Within PBEsol, the (110) surface of Ge (space group Ia-3) (7.4 Å film, hydrogen-capped) is found to have an electron affinity of 3.86 eV.

A (100) film of Ga2O3 (about 12 Å thick, with Al for the outermost Ga) was studied in r2SCAN, where its electron affinity equals 3.51 eV.

A (010)-oriented surface of Ag2Se (disilver selenide) (space group Cmcm) (7.8 Å film) was studied in PBE, where its electron affinity equals 4.05 eV.

Within PBE+D3(BJ), a sheet of WSSe (space group P-3m1) (2 layers) is found to have an electron affinity of 4.26 eV.

Within PBEsol, a (11-20)-oriented surface of ordered In0.5Ga0.5Te (space group R-3m) (4.2 Å film) is found to have an electron affinity of 4.80 eV.

The (11-20) surface of AsP (space group R3m) (12.7 Å film) was studied in revTPSS, where its electron affinity equals 4.68 eV.

Within rev-vdW-DF2, a (110)-oriented surface of SnSi2 (space group Imma) (9.7 Å film, hydrogen-capped) is found to have an electron affinity of 3.53 eV.

Within PBEsol+D3(BJ), a nanosheet of BiSbTe3 (space group R3m) (2 layers) (remark: doubtful) is found to have an electron affinity of 4.30 eV.

The (11-20) surface of InGaNAs (space group R3m) (7.2 Å film) was studied in PBEsol, where its electron affinity equals 4.37 eV.

Within PBE, a (10-10)-oriented surface of CdSn2Te3 (space group P-3m1) (7.8 Å film) is found to have an electron affinity of 4.09 eV.

The (110) surface of Pb2MgSeTe2 (space group I4mm) (6.3 Å film) was studied in HSE06@PBE, where its electron affinity equals 3.69 eV.

A (110)-oriented surface of cubic boron monoarsenide (space group F-43m) (11.8 Å film) was studied in r2SCAN, where its electron affinity equals 4.89 eV.

Within HSE06@PBE, a (110)-oriented surface of 3C-gallium monophosphide (9.6 Å film) is found to have an electron affinity of 4.17 eV. In experiments on it, the electron affinity is 3.74 eV ((110) face, photoemission ionisation energy less the band gap).

A (001)-oriented surface of monoclinic zirconium(IV) oxide (space group P21/c) (7.8 Å film) was studied in PBEsol, where its electron affinity equals 3.29 eV. As measured, ZrO2 (phase not stated) has an electron affinity of 2.5 eV.

The (010) surface of NaLiY2Se4 (space group C2/m) (4.1 Å film) was studied in HSE06@PBE, where its electron affinity equals 2.29 eV.

Within rev-vdW-DF2, the (11-20) surface of MgSnN2 (space group P3m1) (3.4 Å film) is found to have an electron affinity of 4.56 eV.

Within PBE+D3(BJ), a (100)-oriented surface of ordered In0.5Ga0.5P (space group Pmn21) (6.0 Å film) is found to have an electron affinity of 4.68 eV.

A (010)-oriented surface of BeCd2SSe2 (space group Imm2) (18.4 Å film) was studied in SCAN, where its electron affinity equals 4.09 eV.

The (010) surface of LaYO3 (space group P21/m) (3.7 Å film) was studied in HSE06@PBE, where its electron affinity equals 1.20 eV.

A nanosheet of ordered PtS0.5Se1.5 (space group P2/m) (1 layer) was studied in PBE+D3(BJ), where its electron affinity equals 4.53 eV.

Within PW91, a (100)-oriented surface of ordered Si0.5Ge0.5 (space group I-4m2) (7.8 Å film, hydrogen-capped) is found to have an electron affinity of 3.38 eV.

Within PBEsol, the (11-20) surface of CdMgTe2 (space group P3m1) (7.0 Å film) is found to have an electron affinity of 3.60 eV.

Within HSEsol, a nanosheet of CdGeBr4Cl2 is found to have an electron affinity of 5.00 eV.

A (010)-oriented surface of TiGeO4 (space group Cmmm) (9.6 Å film) was studied in r2SCAN, where its electron affinity equals 6.61 eV.

Within LDA, a nanosheet of 3R-molybdenum(IV) selenide (space group R3m) (2 layers) (remark: doubtful) is found to have an electron affinity of 4.26 eV.

A (001)-oriented surface of Ir2SbAsS2 (space group P21) (11.8 Å film) was studied in PBEsol, where its electron affinity equals 4.60 eV.

Within PBEsol, a (010)-oriented surface of Mg3ZnCd2Te6 (space group Cm) (13.6 Å film) is found to have an electron affinity of 3.76 eV.

Within PBE+rVV10L, a sheet of As2Se3 (space group C2/m) (3 layers) is found to have an electron affinity of 4.49 eV.

A (110)-oriented surface of B1 scandium(III) nitride (6.3 Å film) was studied in PBEsol, where its electron affinity equals 2.63 eV.

The (100) surface of Cd4ZnS3Se2 (space group Imm2) (8.2 Å film) was studied in HSE06+D3(BJ), where its electron affinity equals 3.85 eV.

Within r2SCAN, a nanosheet of PbI2 (plumbous iodide) is found to have an electron affinity of 3.62 eV.

A sheet of CrSiTe3 (space group R-3) (1 layer) was studied in HSE06 (remark: doubtful: the step to a band edge, which was taken from another method's bands, may not hold here), where its electron affinity equals 4.22 eV.